Calculated properties

In3AlN4 in Pm, -1.5% biaxial strain in the (001) plane / PBEsol+D3(BJ) / hole eff. mass (directional harmonic avg.): 0.208 m₀
Cu2WS2Se2 in P2, +4.5% uniaxial strain along [010], other dimensions held / rev-vdW-DF2 / mean nearest-neighbour distance: 2.308 Å / shortest bond length from Cu to its first coordination sphere: 2.306 Å / longest Cu–neighbour distance in the first coordination sphere: 2.888 Å
sinoite (Si2N2O), +1% axial strain along [001] at fixed cross-section / DFT-PBE (remark: without LO-TO splitting) / highest Γ-point phonon frequency: 1040 cm^-1
wurtzite ZnS in P63mc, biaxially strained by +2% in the (0001) plane / PBEsol+D3(BJ) (remark: without LO-TO splitting) / highest Γ-point phonon frequency: 345 cm^-1; vs observed: unstrained ZnS (F-43m): highest zone-centre phonon 276.9 cm⁻¹ (inelastic neutron scattering at room temperature)
AlGa4InP6 in R3 / DFT-PBEsol (remark: without LO-TO splitting) / highest Γ-point phonon frequency: 436 cm^-1
GaInSeTe in Ima2 / DFT-PBEsol / average volume per atom: 26 A^3/atom
I-AuBr in I41/amd / MACE-MPA-0+D3(BJ) (machine-learned potential) / average volume per atom: 29 A^3/atom; vs observed: volume 27.85 Å³/atom (diffraction)
GeZrO4 in P21/m, +2% uniaxial strain along [010], other dimensions held / DFT-PBEsol / theoretical bandgap: 3.6 eV
AsGa3N2Sb2 in Cm / MACE-MPA-0 (machine-learned potential) / average volume per atom: 20 A^3/atom
PbSnTe2 in Pmn21 / rev-vdW-DF2 / mass per unit volume: 7.186 g cm⁻³ / mean nearest-neighbour distance: 3.157 Å / a-axis lattice constant: 4.551 Å / b: 12.91 Å / lattice parameter c: 4.570 Å / d_avg (Te site to first-shell neighbours): 3.200 Å
C15 HfCo2 in Fd-3m, spins ferromagnetic / DFT-r2SCAN / magnetic moment per atom: 0.7 μ_B/atom
Sn2Ge3Si3 in Cm, +1.6% axial strain along [001] at fixed cross-section / DFT-r2SCAN / mean nearest-neighbour distance: 2.485 Å / shortest bond length from Sn to its first coordination sphere: 2.578 Å / longest Sn–neighbour distance in the first coordination sphere: 2.728 Å
Mo2WNbS8 in P-6m2 / GFN1-xTB (tight binding) (remark: doubtful: it relaxed to a cell whose proportions differ from the given one's by over 8%) / N(E) within ~0.4 eV of E_F: 0.245 states/eV per atom / VRH shear modulus G: 21.81 GPa / isotropic Young's modulus in the Voigt–Reuss–Hill (VRH) scheme: 57.94 GPa / c11: 154.1 GPa / c12: 40.38 GPa / c13: 13.14 GPa
Mg2SSe in P-4m2, +1.6% uniaxial deformation along [001] / DFT-PBEsol / low-frequency dielectric constant: 7
Ge2SnN4 in R3m / DFT-PBEsol (remark: doubtful: it includes the strain energy of another functional's geometry) / formation energy from the elements: 0.0 eV per atom
MnSnO3 in R3c, +2% biaxial strain in the (0001) plane, other dimensions held / DFT-PBEsol (remark: doubtful) / N(E) within ~0.2 eV of E_F: 0.094 states/eV per atom / strain energy: 12.24 meV per atom
NaBrF in I4/mmm, at p = 1.5 GPa / GW (G0W0@PBE) / theoretical bandgap: 3.3 eV
Sn3C2 in R3m / rev-vdW-DF2 / average volume per atom: 20 A^3/atom
Hf4S5Te3 in Pm / PBE+D3(BJ) / average volume per atom: 25 A^3/atom
AuTlSeTe in P3m1, at 2 GPa / DFT-PBEsol / mean carrier speed at the Fermi energy: 2.924 10⁵ m/s
Mo4SeTe7 in Pm / optB88-vdW / theoretical bandgap: 0.7 eV
SnPt in Pm-3m / DFT-PBEsol / c44: 3.57 GPa / Hill-averaged Poisson ratio: 0.482 / v_L (polycrystal): 3.251 km/s / v_t (polycrystal): 0.602 km/s / Θ_D (elastic): 77.61 K
Li6CoCl8 in Fm-3m / DFT-PBE / highest spin moment of any atom: 2.499 Bohr magnetons
Pd3Fe2Mn in P4/mmm, +4.5% [001]/[100] shear strain / DFT (LDA) / magnetic moment per atom: 1.7 μ_B/atom
MgSnO2, two-dimensional (2D) nanosheet, biaxial strain ε_∥ = +1% / DFT-r2SCAN (remark: doubtful) / hole eff. mass (directional harmonic avg.): 1.528 m₀
LiNaClBr in R3m, +3% biaxial strain in the (0001) plane / GW (G0W0@PBE) / theoretical bandgap: 7.0 eV
WTeO6 in R-3 / DFT-PBEsol / energy relative to the P4mm phase: -41.02 meV per atom
Pb3NiHo5 in P63/mcm / DFT-PBE / formation energy from the elements: -0.5 eV per atom
FeCo2IrAl8 in P4/mmm, at 4 GPa / SCAN / average volume per atom: 15 A^3/atom
In2BiSe4 in P4/nnc / DFT-r2SCAN / average volume per atom: 31 A^3/atom
ZnSiO3 in C2/m, biaxially strained by -2.4% in the (010) plane / mBJ / theoretical bandgap: 4.7 eV
Mo3ReS8 in P-6m2 / PBE+D3(BJ) / average volume per atom: 17 A^3/atom